DFT results

When hafnium dioxide [Pbca, #61] is calculated with HSE06@PBE, the calculated energy band gap is 5.8 eV. Experimentally, HfO2 (monoclinic, P21/c) has a band gap of 5.7 eV.
We ran DFT-LDA on α-lead difluoride and found that its calculated energy band gap is 4.1 eV. In the lab, PbF2 (cubic, Fm-3m) shows a band gap of 5.0 eV.
When the barium hexafluorogermanate (11-20) surface [R-3m, #166] (slab thickness = 7.5 Å) is calculated with vdW-DF-cx, the calculated energy band gap is 5.7 eV.
When the Na5LiC6 (010) surface [Imm2, #44] (slab thickness = 6.1 Å) is calculated with WC, the calculated energy band gap is 3.7 eV.
When CaMgS2 [R-3m] is calculated with r2SCAN meta-GGA, the calculated energy band gap is 3.2 eV.
We ran HSEsol on the MgZn4O5 (100) surface [C2/m, #12] (slab thickness = 4.3 Å) and found that its calculated energy band gap is 1.1 eV. When Mg0.2Zn0.8O (wurtzite, P63mc) is measured, the band gap is 3.58 eV (film, 300 K, UV-Vis transmittance and reflectance).
When Ga4Sc2AlInO12 [P1] is calculated with GGA-PBEsol, the calculated energy band gap is 2.7 eV.
We ran PBE+D3(BJ) on a two-dimensional crystal of BiSb3S6 and found that its calculated energy band gap is 1.2 eV.
When Hf2ZrSnO8 [P1, #1] is calculated with HSE06@PBE, the calculated energy band gap is 5.3 eV.
When the CdZnSSe (010) surface [Pmc21, #26] (slab thickness = 7.0 Å) is calculated with HSE06@PBE, the calculated energy band gap is 2.7 eV. Experiment gives Cd0.5Zn0.5S0.5Se0.5 (wurtzite, P63mc) a band gap of 2.45 eV (film, 300 K, optical transmission).
We ran HSE06 hybrid DFT on O1-nickel dioxide and found that its calculated energy band gap is 2.2 eV.
When the GaAlN2 (11-20) surface [P3m1, #156] (slab thickness = 7.9 Å) is calculated with HSE06@PBE, the calculated energy band gap is 3.3 eV.
When beta-Ga2O3 [C2/m] is calculated with HSE06@PBE, the calculated energy band gap is 4.0 eV. Experimentally, it has a band gap of 4.9 eV (direct).
When the (010) surface of Pt2NiCd [C2/m] (5.5 Å film) is calculated with GGA-PBE, the calculated energy band gap is 0.0 eV.
When MgHg2S2Se [P3m1, #156] is calculated with HSE06@PBE, the calculated energy band gap is 1.0 eV.
When the (100) surface of ZrSiO4 [I41/amd] (9.9 Å film) is calculated with GGA-PBE, the calculated energy band gap is 4.3 eV. Experimentally, bulk ZrSiO4 (body-centred tetragonal, I41/amd) has a band gap of 6.5 eV (approximate experimental value).
When In2Ga2As3N [Fmm2, #42] is calculated with GGA-PBEsol, the calculated energy band gap is 0.0 eV.
We ran GGA-PBEsol on the SnSiGe2 (11-20) surface [P3m1, #156] (6.2 Å film with H-terminated surfaces) and found that its calculated energy band gap is 1.8 eV.
When the cubic ruthenium ditelluride (001) surface (slab thickness = 9.6 Å) is calculated with GGA-PBEsol, the calculated energy band gap is 0.4 eV. As measured, bulk RuTe2 (Pa-3) has a band gap of 0.39 eV (single crystal, optical absorption).
We ran LDA (VWN) on Ba2TiSnO6 [Fm-3m, #225] and found that its calculated energy band gap is 3.1 eV.
We ran GGA-PBEsol on Ba4F4I3Cl [I4mm, #107] and found that its calculated energy band gap is 4.0 eV.
We ran DFT-LDA on a two-dimensional crystal of rhombohedral molybdenum(IV) sulfide (layer count 1) and found that its calculated energy band gap is 1.8 eV.
When rutile stannic oxide is calculated with GGA-PBEsol, the calculated energy band gap is 0.9 eV. Experimentally, SnO2 (P42/mnm) has a band gap of 3.7 eV (rutile).
We ran GGA-PBEsol on the Ga2NP (11-20) surface [P3m1, #156] (slab thickness = 7.0 Å) and found that its calculated energy band gap is 1.1 eV.